Calculated properties

crystal & symmetry & system & measured & method & remark & result \\
\hline
rhombohedral La$_{2}$NP & R-3m, No. 166 & - & - & WC & - & DOS near E$_{F}$ (about ±0.4 eV) 0.192 states/eV per atom \\
BaZrO3 & R-3m & Bi substituting for Zr, under -2% of biaxial strain in the (111) plane, 14.3% Bi & - & PBE & - & cell spin magnetic moment 0.999 μB; highest spin moment of any atom 0.212 μB \\
Nb & Im-3m & (110) surface, 18.7 Å film & work function 4.63 eV ((110) face) & PBE & - & workfunction 4.5 eV \\
trigonal TiSSe & P3m1, No. 156 & two-dimensional structure, 2 ML & - & PBE+D3(BJ) & - & cleavage energy E$_{cl}$ 0.6 J/m^2 \\
monoclinic NaLiAl$_{2}$O$_{4}$ & C2/m, No. 12 & (0 1 0) surface, slab thickness = 7.1 Å & - & HSE06@PBE & - & calculated lowest direct band-gap energy E$_{dir}$ 4.768 eV \\
cubic manganese (Mn) & Fm-3m, No. 225 & (1 1 1) surface, slab thickness = 10.1 Å & - & revPBE & doubtful: it includes the strain energy of another functional's geometry & surface energy γ 2.5 J/m^2 \\
Ge4Si & C2/m & (100) surface, 11.6 Å film, hydrogen-capped & - & WC & - & ionization potential (IP) 4.5 eV \\
cubic Si$_{7}$C & P-43m, No. 215 & neutral Si-on-C antisite (SiC), 32-atom simulation cell & - & r2SCAN & - & DOS near E$_{F}$ (about ±0.4 eV) 0.029 states/eV per atom \\
tetragonal PZT 50/50 (Pb$_{2}$ZrTiO$_{6}$) & P4mm, No. 99 & neutral O vacancy (VO) (next to 1 Ti), 30-atom host supercell, chemical potentials taken from the elemental phases & - & LDA & - & E$_{form}$ 5.5 eV \\
trigonal SnSTe & P3m1, No. 156 & Ga substituting for Sn (GaSn) (site 2 of 4), doped with 25% gallium & - & PBE+D2 & - & DOS near E$_{F}$ (about ±0.4 eV) 0.369 states/eV per atom \\
rhombohedral Bi & R-3m & (11-20) surface, 9.2 Å film & Bi (phase not stated): mean surface energy 0.55 J/m² (523 K) & PBE & - & surface energy γ 0.3 J/m^2 \\
trigonal Hf$_{3}$TiSi$_{2}$C$_{6}$ & P31m, No. 157 & - & - & LDA & - & enthalpy of formation -0.2 eV/atom \\
tetragonal ordered GaP$_{0.5}$As$_{0.5}$ & P-4m2, No. 115 & neutral P vacancy (VP), 32-atom simulation cell & - & PBE & doubtful & cell spin magnetic moment 0.334 μB; highest spin moment of any atom 0.041 μB \\
monoclinic In$_{2}$AlPAs$_{2}$ & Cm, No. 8 & (0 1 0) surface, slab thickness = 8.2 Å & - & PBE+D3(BJ) & - & electron affinity 3.9 eV \\
B2 TiRu & Pm-3m, No. 221 & neutral Ru vacancy (VRu), 32-atom simulation cell & - & PBEsol & - & DOS near E$_{F}$ (about ±0.4 eV) 0.386 states/eV per atom \\
MoPt2-type VPt$_{2}$ & Immm, No. 71 & (0 0 1) surface, slab thickness = 12.6 Å & - & r2SCAN & - & DOS near E$_{F}$ (about ±0.2 eV) 1.119 states/eV per atom \\
trigonal ScHfZr$_{3}$AlN$_{2}$ & P3m1, No. 156 & - & - & PBE & doubtful: it includes the strain energy of another functional's geometry & enthalpy of formation -1.0 eV/atom \\
rhombohedral Ga$_{2}$NP & R3m, No. 160 & (11-20) surface, slab thickness = 5.3 Å & - & PET-OMat-S (machine-learned potential) & - & surface energy γ 0.7 J/m^2 \\
tetragonal PtCuAl$_{4}$ & I422, No. 97 & (1 0 0) surface, slab thickness = 12.2 Å & - & PBE & doubtful: it includes the strain energy of another functional's geometry & surface energy γ 1.4 J/m^2 \\
cubic rubidium (Rb) & Im-3m, No. 229 & substitutional Na (NaRb), on 1 of 32 sublattice sites & - & PBE & - & cell parameter a 5.625 Å; average bond length at the dopant site (8 nearest neighbors) 4.634 Å; atomic volume change ΔΩ/Ω$_{0}$ -2.032 % \\
monoclinic Y$_{2}$TaNbO$_{8}$ & P2, No. 3 & neutral Nb-on-Y antisite (NbY) (site 2 of 2), 24-atom host supercell, chemical potentials taken from the elemental phases & - & PBE & - & E$_{form}$ 5.4 eV \\
hexagonal Li$_{8}$TiO$_{6}$ & P6$_{3}$cm, No. 185 & neutral O vacancy (VO) (next to 4 Li and 1 Ti), 30-atom simulation cell & - & HSE06 & - & calculated HOMO-LUMO energy gap ΔE$_{HL}$ 2.526 eV \\
orthorhombic ordered Si$_{1.5}$Ge$_{0.5}$C & Imm2, No. 44 & (1 0 0) surface, slab thickness = 6.4 Å & - & PBEsol & - & surface energy γ 1.6 J/m^2 \\
monoclinic Si$_{2}$CGe & Cm, No. 8 & neutral Si-on-C antisite (SiC), +2% biaxial strain in the (10-10) plane of the ordered structure, 32-atom supercell, referenced to the pure elements & - & PBE & - & E$_{form}$ -1.2 eV \\